Simulation summary

We ran DFT-PBE on Hf2SrPbO6 (P4/mmm) (at 3 GPa) and found that its shear modulus (Hill average) is 97.01 GPa, its Young's modulus (Hill average) is 246.2 GPa, its elastic constant C11 is 355.9 GPa, its elastic constant C12 is 88.61 GPa, its elastic constant C13 is 88.37 GPa and its elastic constant C33 is 356.8 GPa.
We ran DFT-PBEsol on ordered Sc0.625Al0.375N (P3m1) and found that its formation energy is -1.63 eV per atom.
When LuMn4B3O10 (Cm) is calculated with PBE+U, the computed gap between filled and empty bands at the mesh's k-points, which can be wider than the band gap (0 if under 0.1 eV) is 2.94 eV.
We ran MACE-MPA-0 (machine-learned potential) on ZnVAs (C2) (remark: without LO-TO splitting) and found that its highest zone-center phonon frequency is 230 cm⁻¹.
Experimentally, ZrO2 (cubic, Fm-3m) at ambient pressure has an electronic permittivity of 4.8 and a refractive index of 2.15 (gemstone cubic zirconia). Experimentally, ZrO2 (phase not stated) at ambient pressure has a size of the birefringence of 0.07. When cubic zirconium oxide (Fm-3m) (at 2.5 GPa) is calculated with DFT-PBE, the lowest optical phonon at the zone centre (negative if imaginary) is 231.7 cm⁻¹, the mean electronic relative permittivity is 5.803, the long-wavelength refractive index (mean over directions) is 2.409 and the birefringence (extraordinary less ordinary index) is 0.000.
When MnP-type PdGe (Pnma) (-2.25% uniaxial strain along [001]) is calculated with r²SCAN+rVV10 (remark: doubtful: the k-mesh, or the interpolation on it, may be too coarse), the density of states within about 0.2 eV of the Fermi level is 0.227 states/eV per atom.
We ran PET-OMat-S (machine-learned potential) on HfSi5N8 (I-4) (remark: without LO-TO splitting) and found that its highest zone-center phonon frequency is 934 cm⁻¹.
When an isolated sheet of MnCdCl4 (uniaxially strained in-plane by +2%, normal to a shortest lattice vector, remaining dimensions unchanged) is calculated with DFT-PBEsol, the ionization potential is 6.21 eV.
We ran DFT-PBEsol on Al2YLaO6 (Imm2) and found that its volume is 10.5 Å³ per atom.
As measured, InP3O9 (Cc) has a volume of 13.12 Å³/atom (diffraction). We ran DFT-PBE on InP3O9 (indium metaphosphate) (Cc) and found that its volume is 13.9 Å³ per atom.
We ran DFT-PBEsol on NiCoFe2 (Pmm2) (+1.2% shear deformation between [001] and [010]) and found that its density of states within about 0.4 eV of the Fermi level is 1.132 states/eV per atom, its spin polarisation near the Fermi level is -23.00 %, its largest spin moment on one atom is 2.464 μB, its energy relative to the unstrained cell is 0.155 meV/atom and its shear stress is 0.384 GPa.
We ran MACE-MPA-0 (machine-learned potential) on Sn3Si5 (P-43m) (remark: without LO-TO splitting) and found that its highest zone-center phonon frequency is 365 cm⁻¹.